crystal; space group; system; method; remark; result; observed
CuCdScS3; Cm; on the lattice of CuCdGaS3; hybrid DFT (HSE06); without LO-TO splitting; top optical phonon 408 cm⁻¹; -
WRu2Cu; #47; -; optB88-vdW; -; energy of formation 0.1 eV per atom; -
Ac2Lu2Te5S; #8; (010)-plane biaxial strain: -2.4%; PET-MAD-S 1.6 (machine-learned potential); -; "energy relative to the unstrained cell 12.42 meV/atom; mean in-plane stress, positive in tension -2.576 GPa"; -
Ag2HgSiSSe3; #8; -; BEEF-vdW; without LO-TO splitting; top optical phonon 493 cm⁻¹; -
Hf2SnSb3; #115; (100)-plane biaxial strain: +0.75%; DFT-PBEsol; -; volume 23 Å³ per atom; -
delafossite silver aluminate; #166; +3% [0001]/[11-20] shear strain; WC; -; theoretical band gap 1.4 eV; unstrained AgAlO2 (R-3m): optical gap = 3.6 eV (powder, diffuse reflectance)
HfTe; P-6m2; at 2 GPa; HSE12s; -; theoretical band gap 0.0 eV; -
WC-type niobium nitride; -; +1.2% [11-20]/[0001] shear strain; MACE-MPA-0 (machine-learned potential); without LO-TO splitting; top optical phonon 550 cm⁻¹; -
Zr3Mo; Immm; -; HSE03; -; volume 21 Å³ per atom; -
LiZn2InSe4; I-42m; -; vdW-DF2; -; volume 27 Å³ per atom; -
SrBe2P2; #164; -; DFT-PBEsol; -; "elastic constant C13 38.13 GPa; elastic constant C33 181.3 GPa; elastic constant C44 44.83 GPa; Poisson's ratio (Hill average) 0.223; longitudinal speed of sound in a polycrystal 6.825 km/s; transverse speed of sound in a polycrystal 4.074 km/s"; -
YCd2PO6; #148; -; DFT (r2SCAN); -; hole mass (harmonic mean over directions) 3.268 m_e; -
ScTaAl4; #216; -; DFT (r2SCAN); -; volume 17 Å³ per atom; -
sodium sulfide; #136; -; hybrid DFT (HSE06); -; volume 27 Å³ per atom; Na2S (Fm-3m): volume = 23.39 Å³/atom (diffraction)
Mn3FeNi2Ge2; Fmmm; -; DFT-PBEsol; -; bulk modulus 180 GPa; -
strontium nitride chloride; #194; -; DFT (r2SCAN); -; theoretical band gap 2.3 eV; -